First-principles data

Ca4Zn3CdSi4 (space group Imm2) was studied in r2SCAN, where its atomic volume equals 22 Å³ per atom.
Al4NP3 (space group Amm2) was studied in PBEsol, where its atomic volume equals 18 Å³ per atom.
Within PBEsol, cubic MnCo (space group Pm-3m) is found to have an atomic volume of 11 Å³ per atom.
orthorhombic TaPt5 (space group Cmmm) (at 8 gigapascals) was studied in PET-MAD-S 1.6 (machine-learned potential), where its atomic volume equals 15 Å³ per atom.
Within r2SCAN+SOC, rhombohedral Mg2Pb2SnS5 (space group R3m) is found to have an atomic volume of 23 Å³ per atom.
cubic MgScCu4 (space group F-43m) (-1% uniaxial strain parallel to [111]) was studied in SevenNet-l3i5 (machine-learned potential), where its atomic volume equals 15 Å³ per atom.
orthorhombic Mo4Pt3Cu (space group Cmm2) was studied in EAM (force field), where its atomic volume equals 15 Å³ per atom.
Zr2MoSi6 (space group C222) was studied in PET-OMat-S (machine-learned potential), where its atomic volume equals 16 Å³ per atom.
Within SCAN+rVV10, rhombohedral NaLaHfSnO6 (space group R3) is found to have an atomic volume of 13 Å³ per atom.
Within HSE06, trigonal Fe7Al2 (space group P-3m1) is found to have an atomic volume of 13 Å³ per atom.
Within PBEsol, orthorhombic NbPd2 (space group Immm) ((100) biaxial strain, ε = -1%) is found to have an atomic volume of 15 Å³ per atom.
Within HISS+SOC, monoclinic Mg3Hg2Se3Te2 (space group Cm) is found to have an atomic volume of 30 Å³ per atom.
cubic W3Cr (space group Fm-3m) was studied in HSE06, where its atomic volume equals 15 Å³ per atom.
Within MACE-MPA-0 (machine-learned potential), rhombohedral Ca2LaNbO6 (space group R3) ((0001) biaxial strain, ε = +1%) is found to have an atomic volume of 15 Å³ per atom.
Within r2SCAN, orthorhombic TiO2 (titanium(IV) oxide) (space group Pna21) is found to have an atomic volume of 24 Å³ per atom. As measured, TiO2 (P42/mnm) has a volume of 10.41 Å³/atom (diffraction).
triclinic KB3S5 (space group P1) (-2.4% uniaxial strain parallel to [010]) was studied in MACE-MPA-0 (machine-learned potential), where its atomic volume equals 21 Å³ per atom.
monoclinic Ba2ZnO2Br2 (space group C2/m) was studied in r2SCAN+D3(BJ)-ATM, where its atomic volume equals 25 Å³ per atom.
Within PBEsol, ZrNb2C2 (space group Immm) is found to have an atomic volume of 14 Å³ per atom.
Within r2SCAN+rVV10, tetragonal Ti8Mo2NiPt (space group I4/mmm) is found to have an atomic volume of 16 Å³ per atom.
Within PET-MAD-S 1.6 (machine-learned potential), tetragonal SrRhGa6 (space group P4/mmm) is found to have an atomic volume of 19 Å³ per atom.
tetragonal CsNaLiTaS4 (space group I-4) was studied in HSE06, where its atomic volume equals 28 Å³ per atom.
Within revPBE0, rhombohedral PbSnS2 (space group R3m) is found to have an atomic volume of 28 Å³ per atom.
Within PBEsol, triclinic Ba4Si2SeS7 (space group P1) is found to have an atomic volume of 26 Å³ per atom.
Within PET-OMAD-S+D3(BJ) (machine-learned potential), rhombohedral HfSe2 (hafnium(IV) selenide) (space group R-3m) (at 1 gigapascals) is found to have an atomic volume of 23 Å³ per atom.
Within r2SCAN, orthorhombic Ga2Al3P4As (space group Imm2) ((010) biaxial strain, ε = +1.2%) is found to have an atomic volume of 21 Å³ per atom.
Within PET-OMat-S+D3(BJ) (machine-learned potential), rhombohedral Li7TaO6 (space group R3) ((0001) biaxial strain, ε = +2.4%) is found to have an atomic volume of 9 Å³ per atom.
rhombohedral Cs2TeN2 (space group R-3m) was studied in LDA, where its atomic volume equals 32 Å³ per atom.
Within r2SCAN+rVV10, tetragonal Pb5GeSn4 (space group I-4m2) (at 4 gigapascals) is found to have an atomic volume of 34 Å³ per atom.
Within PET-OMAD-S (machine-learned potential), InAl2GaAs2Sb2 (space group Pm) (+0.75% biaxial strain in the (010) plane) is found to have an atomic volume of 27 Å³ per atom.
tetragonal K4Li4SeSTe2 (space group I4mm) was studied in BLYP+D3(BJ), where its atomic volume equals 24 Å³ per atom.
Within LDA+SOC, Sc2YAlN4 (space group P3m1) is found to have an atomic volume of 13 Å³ per atom.
Within r2SCAN-L, tetragonal FeCd2Ag (space group P4/mmm) ((001) biaxial strain, ε = +2%) is found to have an atomic volume of 18 Å³ per atom.